Computed values

At the PBEsol+DMFT level, Al3FeMn2 (P4/mmm) (+1% (001) biaxial strain) shows a calculated band gap of 0.00 eV. At the SOGGA11 level, Sn5SSe3Te (I4mm) (+2% [001] uniaxial strain, lateral dimensions fixed) shows a calculated band gap of 0.00 eV. At the r²SCAN+SOC level, AuPd2Te6 (P-31m) (P-31m-ordered, unlike-pair fraction 33%) shows a calculated band gap of 0.00 eV. At the hybrid DFT (HSE06) level, YbLaSe2S (Cmc21) (+2.25% [010] uniaxial strain, lateral dimensions fixed) (remark: 4f levels left out) shows a calculated band gap of 1.35 eV. At the WC level, Sc4InC2Pb (P-6m2) shows a calculated band gap of 0.00 eV. According to DFT (LDA), C4O6 (P21/c) has a calculated band gap of 3.39 eV. According to hybrid DFT (HSE06), ordered In0.5Ga0.5P (P3m1) (+1.5% biaxial strain in (0001), no Poisson relaxation) has a calculated band gap of 1.29 eV. Measurements on unstrained In0.5Ga0.5P (phase not stated) find a band gap of 1.8 eV. According to PBEsol+DMFT, VZr8 (I4/mmm) (+3% (001) biaxial strain) has a calculated band gap of 0.00 eV. According to DFT-PBEsol, Pb3Te4 (C2/m) has a calculated band gap of 0.00 eV. At the hybrid DFT (HSE06) level, BaSrNH (P63mc) (on the lattice of BaCaNH) shows a calculated band gap of 2.22 eV. According to mBEEF, theta-aluminum oxide has a calculated band gap of 5.83 eV. In the lab, it shows a band gap of 7.4 eV (θ). According to DFT (r2SCAN), InNaSc2Se4 (P2/m) has a calculated band gap of 0.20 eV. According to r²SCAN0, disodium oxide (Fd-3m) (+1% (111) biaxial strain) has a calculated band gap of 3.13 eV. At the AM05+SOC level, UCu2Si2 (I4/mmm) shows a calculated band gap of 0.00 eV. Experiment gives it a band gap of 0 eV (a metal, no gap). According to hybrid DFT (HSE06), GaAgSe2O8 (C2/m) ([001] axis strained uniaxially by +3.6%) has a calculated band gap of 3.38 eV. At the HSEsol level, Al2STe2 (Imm2) shows a calculated band gap of 3.19 eV. According to HSEsol, Nb4BaO6 (P4/mmm) has a calculated band gap of 0.00 eV. According to HISS, Fe3As2O8 (P-1) (-2% (001) biaxial strain) has a calculated band gap of 3.80 eV. At the HSE06+D3 level, HfTi2SnS8 (P3m1) (at 2 GPa) shows a calculated band gap of 1.09 eV. At the hybrid DFT (HSE06) level, Mg3Zn3Se5Te (C2/m) shows a calculated band gap of 0.37 eV. At the M05-2X level, GaNa2I3 (C2/c) shows a calculated band gap of 5.50 eV. According to DFT (r2SCAN), HgPbBeSe3 (Cm) has a calculated band gap of 1.33 eV. According to hybrid DFT (HSE06), C15 Ni2Sc ([001] axis strained uniaxially by -1%) has a calculated band gap of 0.00 eV. At the M06-SX level, gamma-cesium lead triiodide (Pnma) shows a calculated band gap of 3.48 eV. According to MS-PBEl, RbTl2AsF6 (Fm-3m) has a calculated band gap of 2.77 eV. According to hybrid DFT (HSE06), Be5Cd3Se4Te4 (R3m) has a calculated band gap of 1.14 eV. According to r²SCAN+rVV10, AlRhRu (Cmcm) has a calculated band gap of 0.00 eV. At the hybrid DFT (HSE06) level, delafossite AgInO2 (R-3m) (+1.2% shear strain between [11-20] and [0001]) shows a calculated band gap of 1.62 eV. Experiment gives unstrained AgInO2 (α, delafossite, R-3m) a band gap of 1.9 eV. According to HSE06@PBE, Tl3NbP2Cl2 (Fmm2) has a calculated band gap of 1.43 eV. According to hybrid DFT (HSE06), BiPd2 (Cmc21) has a calculated band gap of 0.00 eV. Measurements on BiPd2 (B8_1, P63/mmc) find a band gap of 0 eV (a metal, no gap). At the hybrid DFT (HSE06) level, HgCd3Se2Te2 (R3m) (on the lattice of HgZn3Se2Te2) shows a calculated band gap of 0.86 eV. According to hybrid DFT (HSE06), Zn3Cd5Se6Te2 (R3m) has a calculated band gap of 0.62 eV.